Computed values

## InGaN₂ [P3m1, No. 156], +4.5% biaxial strain in the (0001) plane
MACE-MPA-0 (machine-learned potential) results
energy relative to the unstrained cell: 38.51 meV/atom
mean in-plane stress, positive in tension: 9.260 GPa

## SnCN₂ [Ima2, No. 46]
PBEsol results
density of states within about 0.2 eV of the Fermi level: 0.083 states/eV per atom

## MoIr [R3̄m, No. 166], +3% biaxial strain in the (0001) plane
PBE results
density of states within about 0.2 eV of the Fermi level: 0.868 states/eV per atom
mean Fermi velocity: 5.904 10⁵ m/s
energy relative to the unstrained cell: 48.73 meV/atom
mean in-plane stress, positive in tension: 16.45 GPa

## Zr₂FePd₃ [R3̄m, No. 166]
optB88-vdW results
volume: 17 Å³ per atom

## TiNbO₄ [I4̄m2, No. 119]
PBEsol results
net moment: 0.1 μB per atom

## Mg₂ZrTiO₆ [I4mm, No. 107]
PBEsol results
energy of formation: -2.8 eV per atom

## PbSi4C5 [R3m]
PET-MAD-S 1.6 (machine-learned potential) results
elastic constant C44: 104.7 GPa
Poisson's ratio (Hill average): 0.210
longitudinal speed of sound in a polycrystal: 8.071 km/s
transverse speed of sound in a polycrystal: 4.891 km/s
elastic Debye temperature: 705.9 K

## L12 MgAg₃
LDA results
density of states within about 0.2 eV of the Fermi level: 0.277 states/eV per atom
mean Fermi velocity: 11.98 10⁵ m/s

## HfAu₂ [I4/mmm, No. 139]
PBE results
density of states within about 0.2 eV of the Fermi level: 0.516 states/eV per atom
mean Fermi velocity: 3.115 10⁵ m/s

## SiO₂ (silica) [P1, No. 1], -0.5% biaxial strain in the (001) plane
LDA results
calculated smallest direct gap: 6.759 eV
experiment: unstrained SiO2 (P42/mnm): optical gap 8.75 eV (single crystal, 290 K, optical absorption threshold)

## Bi₂O₂Se (bismuth oxyselenide) [I4/mmm, No. 139], -2.4% uniaxial strain along [001], other dimensions held
PBEsol results
remark: without LO-TO splitting
top optical phonon: 439 cm⁻¹

## TiVO₄ [Pmn2₁, No. 31]
revPBE results
density of states within about 0.4 eV of the Fermi level: 0.333 states/eV per atom
spin polarisation near the Fermi level: 97.45 %
largest spin moment on one atom: 1.010 μB

## Mo₃SnS₈ [Imm2, No. 44]
PBE+D3(BJ) results
energy of formation: -0.7 eV per atom

## CaF2 [Fm-3m], +0.75% uniaxial strain along [110]
PBE+D3(BJ) results
energy relative to the unstrained cell: 0.155 meV/atom
uniaxial stress, positive in tension: 0.683 GPa

## Nb₂O₅ (niobium pentoxide) [P2/m, No. 10]
r2SCAN results
shortest distance from Nb to another atom: 1.901 Å

## ScInN2 [P-1]
PET-MAD-S 1.6 (machine-learned potential) results
bulk modulus: 193 GPa

## rock-salt PbTe [Fm-3m]
PBEsol results
shear modulus (Hill average): 27.66 GPa
Young's modulus (Hill average): 68.94 GPa
elastic constant C11: 127.5 GPa
elastic constant C12: 4.07 GPa
elastic constant C44: 15.07 GPa
experiment: shear modulus 22 GPa (cubic, polycrystal, 293 K, isotropic average from single-crystal data), Young's modulus 58 GPa, C11 107.95 GPa (altaite, 298 K), C12 7.64 GPa (single crystal, 303.2 K), C44 13.43 GPa (altaite, 298 K)

## CSiO₄ [P6̄m2, No. 187]
PBE results
remark: doubtful
hole mass (harmonic mean over directions): 1.915 m_e

## CaCu₃Pt₄O₁₂ [Im3̄, No. 204]
PBE results
volume: 11 Å³ per atom
experiment: volume 10.50 Å³/atom (diffraction)

## LiPb₂O₆I [Fm3̄m, No. 225]
PBE results
remark: doubtful
hole mass (harmonic mean over directions): 1.765 m_e

## Pb₃SO₆, free-standing 2D crystal
PBEsol results
mean electron mass: 0.58 electron masses

## trigonal K₃NaCr₂O₈
revPBE results
calculated band gap: 2.9 eV

## FeSO₄ (ferrous sulfate) [Pnma, No. 62]
r2SCAN results
largest spin moment on one atom: 3.680 μB
experiment: FeSO4 (CrVO4 type, Cmcm): ordered moment 4.1 μB (for Fe)

## B1 hafnium nitride
PBEsol results
remark: without LO-TO splitting
top optical phonon: 504 cm⁻¹